DFT results

DFT-r2SCAN gives La₁₂Co₆Te (#204) a cell volume per atom of 28.4 Å^3/atom.
r2SCAN+rVV10 gives beta-Nb₃Br₈ a cell volume per atom of 25.8 Å^3/atom. As measured, it has a volume of 25.64 Å³/atom (diffraction).
r2SCAN+rVV10 predicts that Ag2SnBi (Pbcm) has a cell volume per atom of 23.9 Å^3/atom.
DFT-r2SCAN gives TlAs3O8 (P-3) a cell volume per atom of 14.7 Å^3/atom.
DFT-r2SCAN predicts that Y₃Pd₂In (#123) has a cell volume per atom of 23.2 Å^3/atom.
DFT-r2SCAN predicts that Ag₂NiCr₂Se₆ (#12) has a cell volume per atom of 20.5 Å^3/atom.
DFT-r2SCAN gives TiNbGe₂As₂ (#99) a cell volume per atom of 16.8 Å^3/atom.
DFT-r2SCAN gives Ni₅Pt₆Ge (#71) a cell volume per atom of 13.4 Å^3/atom.
r2SCAN+rVV10 gives SrLaSe₂ (#123) a cell volume per atom of 28.9 Å^3/atom.
DFT-r2SCAN gives TiRhGe (#46) a cell volume per atom of 14.9 Å^3/atom.
DFT-r2SCAN gives Ca4Pt (Pm-3m) a cell volume per atom of 36.2 Å^3/atom.
DFT-r2SCAN gives Ba₂Ag₁₂Sb₇ (#147) a cell volume per atom of 23.9 Å^3/atom.